With PBE, we obtain for a neutral Zr interstitial in Pb2ZrTiO6 (I4mm) (30-atom host supercell, chemical potentials taken from the elemental phases) a formation energy of 1.1 eV.
With PBEsol, we obtain for the (001) surface of Ni (Fm-3m) (10.4 Å film) a density of states within about 0.2 eV of the Fermi level of 1.672 states/eV per atom, a spin polarisation near the Fermi level of -79.96 % and a largest spin moment on one atom of 0.718 μB.
With PBE+D3(BJ), we obtain for a (110) slab of zinc-blende GaP (7.7 Å thick film) an ionization potential of 5.3 eV. Experiment gives the (110) surface of GaP (F-43m) an ionisation energy of 5.95 eV ((110) face).
Calculations on 2H-WSSe with PET-MAD-S 1.6+D3(BJ) (machine-learned potential) yield a volume of 19 Å³/atom.
With PBEsol, we obtain for substitutional In on the Si site (next to 6 Ni and 3 Pt) in NiPtSi (P31m) (on 1 of 9 sublattice sites) a substitution energy of 1.4 eV.
With r2SCAN, we obtain for a thin film exposing the (0001) face of Ge3N4 (thickness ≈ 8 Å, As substituted for the outermost N) an electron affinity of 4.6 eV.
Calculations on Se substituting for Br in a sheet of Sc2F3Br3 (1 in 12) with r²SCAN+rVV10 (remark: doubtful) yield an ionization potential of 6.1 eV.
Calculations on Fe2Ni (I4/mmm) ((001) biaxial strain, ε_∥ = -2%) with PBE yield a lattice constant a of 2.439 Å and a lattice constant c of 11.29 Å.
Calculations on the (110) surface of MnNiAl2 (P4/mmm) (3.9 Å film) with PBE yield a density of states within about 0.2 eV of the Fermi level of 0.692 states/eV per atom, a spin polarisation near the Fermi level of 14.69 % and a largest spin moment on one atom of 2.345 μB.
With PBEsol, we obtain for TaNb7N8 (Pmm2) a formation energy of -1.3 eV/atom.
With revTPSS, we obtain for Ta6NbC7 (R-3m) a density of states within about 0.4 eV of the Fermi level of 0.315 states/eV per atom.
With PBEsol, we obtain for CoAuGeSi (Pmn21) a formation energy of -0.1 eV/atom.